Calculated properties

## BaPb2C2O6F2 (R-3m)
rev-vdW-DF2 results
a-axis lattice constant: 5.199 Å
lattice parameter c: 23.23 Å
ρ: 6.502 g/cc
mean nearest-neighbour distance: 1.711 Å
minimum first-shell coordination distance d_min of C: 1.299 Å
first-shell C bond distance (max.): 1.299 Å
measured: a = 5.186, c = 23.488 Å (293 K, diffraction)

## S (Pnnm)
r²SCAN+D3(BJ) results
remark: doubtful
a-axis lattice constant: 4.633 Å
measured: a = 4.725, b = 9.104, c = 14.532 Å (diffraction, on the paper's own axes)

## TaInS₂ (P6̄m2)
PBEsol results
a-axis lattice constant: 3.274 Å
lattice parameter c: 8.703 Å
ρ: 7.397 g/cc
mean nearest-neighbour distance: 2.536 Å
minimum first-shell coordination distance d_min of In: 2.790 Å
first-shell In bond distance (max.): 2.790 Å

## Ti4Cr2Ag3O13 (C2/m)
PBE+U results
a-axis lattice constant: 14.90 Å
lattice parameter b: 3.735 Å
lattice parameter c: 9.680 Å
β (conventional cell): 103.5 degrees

## Sr₃Hf₂ZrO₉ (P4/mmm), (001) plane strained biaxially by -3%
r2SCAN results
a-axis lattice constant: 3.997 Å
lattice parameter c: 12.54 Å
ρ: 7.087 g/cc
mean nearest-neighbour distance: 2.180 Å
minimum first-shell coordination distance d_min of Hf: 1.998 Å
first-shell Hf bond distance (max.): 2.079 Å

## zinc-blende CdS (F4̄3m)
PBEsol results
a-axis lattice constant: 5.826 Å
ρ: 4.853 g/cc
mean nearest-neighbour distance: 2.523 Å
measured: a = 5.82 Å (zincblende, synthetic), density = 4.82 g/cm³ (cubic)

## PbSiGe₂ (Pmm2), ε_[100] = +0.8%, uniaxial
PBEsol results
a-axis lattice constant: 4.183 Å
lattice parameter b: 4.186 Å
lattice parameter c: 5.966 Å
ρ: 6.050 g/cc
mean nearest-neighbour distance: 2.521 Å
minimum first-shell coordination distance d_min of Si: 2.471 Å

## WC-type MoN (P-6m2)
r2SCAN results
a-axis lattice constant: 2.862 Å
lattice parameter c: 2.841 Å
ρ: 9.063 g/cc
mean nearest-neighbour distance: 2.179 Å
minimum first-shell coordination distance d_min of N: 2.179 Å
first-shell N bond distance (max.): 2.179 Å
measured: a = 2.86, c = 2.804 Å (WC type); MoN (phase not stated): density = 9180 kg/m³

## ordered GaAs₀.₆Sb₀.₄ (R3m), (112̄0) plane strained biaxially by +3.6%
PBEsol results
a-axis lattice constant: 4.234 Å
lattice parameter c: 52.37 Å
ρ: 5.152 g/cc
mean nearest-neighbour distance: 2.544 Å
minimum first-shell coordination distance d_min of As: 2.500 Å
first-shell As bond distance (max.): 2.586 Å

## SnWO₅ (Pm), ε_[001] = +2.4%, uniaxial
PBEsol results
a-axis lattice constant: 3.788 Å
lattice parameter b: 3.787 Å
lattice parameter c: 6.893 Å
ρ: 6.529 g/cc
mean nearest-neighbour distance: 1.897 Å
minimum first-shell coordination distance d_min of O: 1.794 Å

## BiTaTe₄ (Pmn2₁), (001) plane strained biaxially by +1.6%
PBE+D3(BJ) results
a-axis lattice constant: 3.916 Å
lattice parameter b: 7.585 Å
lattice parameter c: 12.50 Å
ρ: 8.052 g/cc
mean nearest-neighbour distance: 2.824 Å
minimum first-shell coordination distance d_min of Te: 2.689 Å

## Dy₂Ni₆Ge₃ (P6̄2m)
PBE results
a-axis lattice constant: 6.933 Å
lattice parameter c: 4.040 Å